First-principles data

When a bismuth atom occupying a silicon lattice site (site 1 of 2) in HfZrSi2O8 in I-4m2, No. 119 (substituted fraction x = 1/6) is calculated with PBEsol, the theoretical widest gap in the density of states around E_F is 2.728 eV and the theoretical energy gap between occupied and unoccupied states is 0.480 eV.
When a neutral sulfur self-interstitial in Sb4S3Se3 in Pm, No. 6 (40-atom supercell) is calculated with r²SCAN+D3(BJ), the theoretical widest gap in the density of states around E_F is 1.223 eV and the theoretical energy gap between occupied and unoccupied states is 1.223 eV. Experimentally, Sb4S3Se3 (alloy, Pnma) has a band gap of 1.33 eV (nanostructure, optical absorption).
When a carbon atom occupying a nitrogen lattice site (site 1 of 2) in beta-Ge3N4 in P63/m, No. 176 (substituted fraction x = 1/16) is calculated with HSEsol, the theoretical widest gap in the density of states around E_F is 1.946 eV, the theoretical energy gap between occupied and unoccupied states is 1.946 eV, the total spin magnetic moment of the cell is 1 Bohr magnetons and the maximum site-projected spin moment is 0.415 Bohr magnetons.
When 2H-WSe2 in P63/mmc (under +1% of biaxial strain in the (0001) plane) is calculated with HSEsol, the theoretical widest gap in the density of states around E_F is 1.344 eV and the theoretical energy gap between occupied and unoccupied states is 1.344 eV. Experiment gives WSe2 (P63/mmc) a band gap of 1.2 eV (n-type).
We ran PBE+D3 on Sn substituting for Ga (site 3 of 3) in InGa3N4 in Pmn21 (8.33% Sn) and found that its theoretical widest gap in the density of states around E_F is 0.552 eV and its theoretical energy gap between occupied and unoccupied states is 0.000 eV. Experiment gives In0.25Ga0.75N (alloy, wurtzite, P63mc) a band gap of 2.71 eV (film, spectroscopic ellipsometry).
We ran HSE06 on Sc3In2N5 in C2/m, No. 12 and found that its theoretical widest gap in the density of states around E_F is 2.786 eV and its theoretical energy gap between occupied and unoccupied states is 2.786 eV.
When antifluorite Mg2Si is calculated with HSE06, the theoretical widest gap in the density of states around E_F is 0.575 eV and the theoretical energy gap between occupied and unoccupied states is 0.575 eV. In experiments on it, the band gap is 0.77 eV (antifluorite, 0 K).
We ran PBE+D3 on a neutral Ga-on-Al antisite (6-fold site) in GaAlO3 in P1 (30-atom cell) and found that its theoretical widest gap in the density of states around E_F is 2.923 eV and its theoretical energy gap between occupied and unoccupied states is 2.923 eV. In experiments on GaAlO3 (alloy, R-3c), the band gap is 6.45 eV (film, XPS energy-loss onset).
We ran r²SCANh on a nitrogen atom occupying a sulfur lattice site in In3GaSe3S in P3m1, No. 156 (biaxially strained by -3% in the ordered crystal's own (0001) plane, 1 out of 4) and found that its theoretical widest gap in the density of states around E_F is 0.724 eV, its theoretical energy gap between occupied and unoccupied states is 0.321 eV, its total spin magnetic moment of the cell is 1 Bohr magnetons and its maximum site-projected spin moment is 0.528 Bohr magnetons.
We ran GFN1-xTB (tight binding) on W2Mo2S3Se5 in P3m1, No. 156 (remark: doubtful: it relaxed to a cell whose proportions differ from the given one's by over 8%) and found that its theoretical widest gap in the density of states around E_F is 0.793 eV and its theoretical energy gap between occupied and unoccupied states is 0.793 eV.
We ran HSE06 on HfZrTi2O8 in C222 and found that its theoretical widest gap in the density of states around E_F is 3.779 eV and its theoretical energy gap between occupied and unoccupied states is 3.779 eV.
We ran r²SCAN on Sn substituting for Al in wurtzite AlN in P63mc (1 in 18) and found that its theoretical widest gap in the density of states around E_F is 3.111 eV and its theoretical energy gap between occupied and unoccupied states is 0.110 eV. As measured, undoped AlN (hexagonal, P63mc) has a band gap of 6.28 eV (0 K).
We ran PBE+D3(BJ) on a neutral S-on-Pt antisite in SnPtS4 in P2/m (under -2.25% of biaxial strain in the (001) plane ({10-10} on the underlying hexagonal axes), 24-atom cell) and found that its theoretical widest gap in the density of states around E_F is 0.779 eV and its theoretical energy gap between occupied and unoccupied states is 0.779 eV.
When a mercury atom occupying a sodium lattice site in NaNCO in R3m, No. 160 (substituted fraction x = 1/8) is calculated with HSE06 (remark: doubtful), the theoretical widest gap in the density of states around E_F is 2.236 eV.
We ran HSE06@PBE on a neutral phosphorus-on-aluminum antisite defect (site 3 of 3) in GaAl3P2As2 in Pm, No. 6 (32-atom supercell) and found that its theoretical widest gap in the density of states around E_F is 0.984 eV and its theoretical energy gap between occupied and unoccupied states is 0.544 eV.
When a carbon atom occupying a nitrogen lattice site (site 1 of 4) in YSc2InN4 in Pmm2, No. 25 (doped with 6.25% carbon, biaxially strained by +2% in the ordered crystal's own (001) plane) is calculated with PBEsol, the theoretical widest gap in the density of states around E_F is 0.359 eV and the theoretical energy gap between occupied and unoccupied states is 0.000 eV.
When a neutral oxygen vacancy defect (site 1 of 3) in Cd2P2O7 in C2/m, No. 12 (33-atom supercell) is calculated with HSE06@PBE, the theoretical widest gap in the density of states around E_F is 3.556 eV and the theoretical energy gap between occupied and unoccupied states is 3.556 eV.
When a neutral oxygen vacancy defect (site 1 of 3) in θ-Al2O3 in C2/m, No. 12 (30-atom supercell) is calculated with HSE06@PBE, the theoretical widest gap in the density of states around E_F is 4.366 eV and the theoretical energy gap between occupied and unoccupied states is 4.366 eV. Experimentally, undoped Al2O3 (θ, C2/m) has a band gap of 7.4 eV.
When a mercury atom occupying an aluminum lattice site in CsAlO2 in Fd-3m, No. 227 (substituted fraction x = 1/8) is calculated with PBEsol+D3 (remark: doubtful: a missing or small moment may come from starting with too little spin, or none), the theoretical widest gap in the density of states around E_F is 3.048 eV and the theoretical energy gap between occupied and unoccupied states is 0.000 eV.
When C substituting for N (site 2 of 2) in Ga2AlN3 in Immm (16.7% C) is calculated with PBEsol, the theoretical widest gap in the density of states around E_F is 0.297 eV and the theoretical energy gap between occupied and unoccupied states is 0.000 eV. As measured, Ga2AlN3 (alloy, P63mc) has a band gap of 4.09 eV (film, photoluminescence peak).
We ran PBE+D3(BJ) on a cadmium atom occupying a sodium lattice site in NaH in I4/mmm, No. 139 (+1% biaxial strain in the (001) plane, 1/16 doping) and found that its theoretical widest gap in the density of states around E_F is 2.179 eV and its theoretical energy gap between occupied and unoccupied states is 0.000 eV.
When a silver atom occupying a lead lattice site in PbZnS2 in P63mc, No. 186 (substituted fraction x = 1/8) is calculated with rev-vdW-DF2, the theoretical widest gap in the density of states around E_F is 0.924 eV and the theoretical energy gap between occupied and unoccupied states is 0.000 eV.
We ran HSE06 on Ga substituting for C in SiCO4 in P21 (1 in 4) and found that its theoretical widest gap in the density of states around E_F is 6.269 eV, its theoretical energy gap between occupied and unoccupied states is 0.604 eV, its total spin magnetic moment of the cell is 1 Bohr magnetons and its maximum site-projected spin moment is 0.475 Bohr magnetons.
We ran HSE06 on ScSi2TaO8 in I-4m2, No. 119 and found that its theoretical widest gap in the density of states around E_F is 5.179 eV and its theoretical energy gap between occupied and unoccupied states is 5.179 eV.